BEEF-vdW predicts that AlPrO3 [R-3c, #167] has a V/N of 11 Å3/atom. In the lab, AlPrO3 (R-3c) shows a volume of 10.78 Å³/atom (diffraction). r2SCANh predicts that Cu [Fm-3m, #225] has a lattice parameter along the a axis of 3.583 Å. In experiments on it, a = 3.6 Å (fcc, 293 K). HSEsol predicts that defect chalcopyrite In2HgSe4 has a calculated smallest direct band-gap energy E_g,dir of 1.40 eV. In the lab, it shows a band gap of 1.58 eV (experimental column of Table 2). LDA gives rock-salt TmTe [Fm-3m, #225] (4f in valence) a magnetic moment per atom of 0.5 μB/atom. optB86b-vdW gives ICl [P21/c, #14] a lattice parameter along the a axis of 11.769 Å, a lattice parameter b of 4.291 Å, a unit cell dimension c of 11.812 Å and a beta of 116.87 °. B3LYP predicts that Cd2EuP2 [P-3m1, #164] has a lattice parameter along the a axis of 4.410 Å and a unit cell dimension c of 7.351 Å. As measured, Cd2EuP2 (P-3m1) has a = 4.325, c = 7.177 Å (trigonal CaAl2Si2-type, 298 K, XRD). HSEsol predicts that barite (BaSO4) has a V/N of 14 Å3/atom. Experimentally, BaSO4 (Pnma) has a volume of 14.45 Å³/atom (diffraction). revPBE gives Sr2(VO)3(SeO3)5 [Pnma] (remark: it relaxed far from the starting structure) a formation enthalpy of -1.5 eV atom⁻¹. G₀W₀@PBE gives alpha-Sn2Hg3K2S8 (structure relaxed with r2SCAN+rVV10) a calculated smallest direct band-gap energy E_g,dir of 2.95 eV. r2SCAN+U, with HSE06's ε∞ gives rutile MnF2 [P42/mnm, #136] a highest zone-center phonon frequency with LO-TO splitting of 495 cm⁻¹. BLYP predicts that baghdadite (ZrCa3Si2O9) (remark: of the electrons alone, at long wavelengths) has a n of 1.80 and an optical birefringence of 0.0340. As measured, it has a refractive index of 1.67 (baghdadite, at 589 nm, greatest principal value). PET-MAD, harmonic, on a structure that the potential relaxed and DFT didn't gives rock-salt SrO (remark: without LO-TO splitting) an ω_max(Γ) of 211 cm⁻¹. As measured, SrO (Fm-3m) has a highest zone-centre phonon of 227 cm⁻¹ (infrared dielectric response). optB88-vdW gives RhCeAs [Pnma, #62] a magnetic moment per atom of 0.0 μB/atom. vdW-DF-cx gives rutile FeF2 [P42/mnm] a μ_spin(Fe) of 3.30 μB. Experiment gives FeF2 (P42/mnm) an ordered moment of 4 μB (for Fe, 23 K). LDA predicts that RbYTe2O6 [Pnma, #62] has a V/N of 16 Å3/atom. In experiments on it, the volume is 17.90 Å³/atom (298 K, diffraction). PBE gives YIG (Fe5Y3O12) a V/N of 12 Å3/atom. Measurements on Fe5Y3O12 (Ia-3d) find a volume of 11.79 Å³/atom (diffraction). LDA predicts that Mn2BiO5 [Pbam, #55] has an elastic stiffness constant C33 of 308 GPa, an elastic stiffness constant C44 of 90.8 GPa and an elastic stiffness constant C66 of 76.9 GPa. BLYP predicts that rock-salt CsH [Fm-3m] has an elastic stiffness constant C33 of 17.0 GPa, an elastic stiffness constant C44 of 6.1 GPa and an elastic stiffness constant C66 of 6.1 GPa. AM05 gives beta-FeB [Pnma] a magnetic moment per atom of 0.5 μB/atom. Experimentally, it has a saturation moment per atom of 0.56 μB (extrapolated to 0 K). PBE+U predicts that BaMnO3 [P63mc] (remark: the highest of several in any direction) has a long-wavelength LO phonon frequency ω_LO of 641 cm⁻¹. r2SCAN+D4 gives Cr2SiO4 [Fddd, #70] a V/N of 11 Å3/atom. In experiments on it, the volume is 10.89 Å³/atom (diffraction). r2SCANh gives MnCoNiLi3O6 [C2, #5] a V/N of 8 Å3/atom. RPBE gives CeSi [Pnma, #62] a μ_spin(Ce) of 0.76 μB. revPBE predicts that chromite (Cr2FeO4) has a formation enthalpy of -1.6 eV atom⁻¹. In experiments on it, the formation enthalpy is -1444.7 kJ/mol (chromite, 298 K).